Computed values

r2SCAN+U predicts that KBaFeO3 (Cmce, no. 64) has a theoretical energy band gap of 3.34 eV.

r2SCAN+D4 gives Nd2Te5 (Cmcm) a mass density of 7.03 g/cm³, an E_compound − E_competing phases of 2 meV per atom and a total DOS at the Fermi energy of 0.16 per eV per atom.

RPBE predicts that Rh2SnAs (P2_1/c, no. 14) (compare: mixture) has a V_RPBE of 17.61 Å^3/atom and an E_form (GGA-RPBE) of -0.488 eV/atom.

HSE06 hybrid DFT predicts that AgPS3 (C2/m, no. 12) has a theoretical energy band gap of 2.34 eV.

HSE06 hybrid DFT predicts that K2TeS3 (P21/c) has a theoretical minimum direct band gap of 3.36 eV and a theoretical band gap in the presence of spin-orbit coupling of 3.28 eV.

r2SCAN meta-GGA gives the (110) C11b NbSi2 surface (I4/mmm, no. 139) a surface formation energy of 1.96 J m-2.

r2SCAN+rVV10 predicts that BaSrHfSnO6 (F-43m, no. 216) has an E_f of -3.15 eV/atom.

r2SCAN meta-GGA predicts that the (101) NiRu5Al6 surface (Immm, no. 71) (no spin) has a surface formation energy of 2.66 J m-2.

HSE06 hybrid DFT gives Mg4PdAl3Cr4S16 (P2/m, no. 10) a theoretical energy band gap of 0.80 eV.

r2SCAN meta-GGA gives Hf2C (Fd-3m, no. 227) a mass density of 12.41 g/cm³, a cohesive energy of 7.55 eV/atom and a total DOS at the Fermi energy of 0.309 per eV per atom.

DFT (PBEsol) predicts that the (100) V5GeSi2 surface (I4/mcm, no. 140) has a surface formation energy of 2.79 J m-2.

r2SCAN meta-GGA gives α-KLuW2O8 a volume of 12.9 Å^3/atom. Experiment gives it a volume of 12.85 Å³/atom (293 K, diffraction).